First-principles data

PBEsol predicts that Al3InN4 (Pm-3m) has a calculated smallest direct gap of 3.217 eV. HSE06@PBE gives W3MoS4Se4 (Pmm2) (+1% (010) biaxial strain) a calculated band gap of 1.13 eV. In experiments on GaN (P63mc), the band gap is 3.4 eV (bulk). r²SCAN+rVV10 predicts that GaN (P-6m2) has a calculated smallest direct gap of 2.055 eV. MACE-MPA-0 (machine-learned potential) predicts that HfMoN2 (P-3m1) has a G_H of 115.9 GPa, an E_VRH of 302.8 GPa, a C11 of 364.2 GPa, a C12 of 153.8 GPa, a C13 of 211.1 GPa and a C33 of 526.0 GPa. TPSS gives NbWCN (Pmma) (-4.5% biaxial strain in the (001) plane) a calculated band gap of 0.00 eV. PBEsol predicts that ScAlO3 (I4/mcm) (P = 8 GPa) has an effective mass of electrons of 1.12 m₀. PBEsol gives BiAlO3 (R3m) a directional harmonic mean hole mass ⟨1/m_h*⟩⁻¹ of 1.401 m₀. LDA predicts that ZrTa2 (I4/mmm) (uniaxially strained by -3% along [001]) has a D(E) averaged from about 0.2 eV below to about 0.2 eV above E_F of 1.384 states/eV per atom, an average Fermi velocity of 3.549 10⁵ m/s, an E_strain of 7.669 meV/atom and a uniaxial tensile stress (negative in compression) of -3.887 GPa. Experimentally, unstrained AlP (sphalerite, F-43m) has an electronic permittivity of 7.5 (derived from refractive index measurements). Experimentally, unstrained AlP (zincblende, F-43m) has a refractive index of 3 (at 500 nm). PBEsol predicts that zinc-blende AlP (F-43m) (on the lattice of GaP) has an average ε_∞ of 8.369, a static refractive index n(0) averaged over directions of 2.893 and a Δn (n_e − n_o) of 0.000. PBEsol predicts that Nb2BAs (P63/mmc) has a ΔH_f of -0.75 eV/atom. PET-OMat-S (machine-learned potential) gives RuNiCo (Imm2) an average volume per atom of 11.6 Å³/atom. Measurements on CdSe (sphalerite, F-43m) at ambient pressure find a band gap of 1.7 eV (300 K, direct). HSE06 gives zinc-blende CdSe (F-43m) (P = 8 GPa) a calculated band gap of 1.53 eV. rev-vdW-DF2 gives BP (P-6m2) (-1% biaxial strain in the (0001) plane) a wavenumber of the lowest-lying optical phonon at the Brillouin zone centre (negative if imaginary) of 42.48 cm⁻¹. PBEsol gives La3FeAl2O9 (P4/mmm) (-3% (001) biaxial strain) a calculated band gap of 0.00 eV. PET-MAD-S 1.6 (machine-learned potential) predicts that LaPd2Ge2 (I4/mmm) (at 2 GPa) (remark: without LO-TO splitting) has a top zone-centre optical mode of 220 cm⁻¹. Experiment gives MnTe (P63/mmc) a volume of 25.70 Å³/atom (300 K, diffraction). CHGNet 0.3.0 (machine-learned potential) gives MnTe (I-4m2) (remark: doubtful) an average volume per atom of 32.6 Å³/atom. LDA gives W2MoSi4Ge2 (C2) an average volume per atom of 13.7 Å³/atom. HSE06@PBE predicts that AlB5N6 (P-62m) ([1-100] axis strained by +3%, remaining dimensions unchanged) has a calculated smallest direct gap of 5.128 eV. PET-OMat-S (machine-learned potential) predicts that GaSb (Immm) has an average volume per atom of 24.1 Å³/atom. r2SCAN predicts that Pt2Pd2GeSi3 (Pm) (uniaxially strained by -3.6% along [100]) has a D(E) averaged from about 0.2 eV below to about 0.2 eV above E_F of 0.260 states/eV per atom, an E_strain of 12.89 meV/atom and a uniaxial tensile stress (negative in compression) of -7.845 GPa. TPSS gives a 2D form of Si an electron work function of 4.56 eV. PBEsol gives InCu3O2 (R-3m) a density ρ of 6.080 g/cm³, an average distance from each atom to its closest neighbor of 1.946 Å, a lattice parameter a of 5.705 Å, a unit-cell parameter c of 9.809 Å and a mean distance between the indium site and the 2 closest atoms of 2.426 Å. PBE gives Al2AsSb (R3m) (remark: doubtful: it includes the strain energy of another functional's geometry) a ΔH_f of -0.29 eV/atom. PET-OMat-S (machine-learned potential) predicts that Co2Ni2SiGe (P3m1) has a C44 of 45.38 GPa, a Poisson's ratio (Hill) of 0.395, a polycrystalline longitudinal sound velocity of 5.583 km s⁻¹, an isotropic aggregate V_S of 2.322 km s⁻¹ and a Θ_D (elastic) of 349.4 K.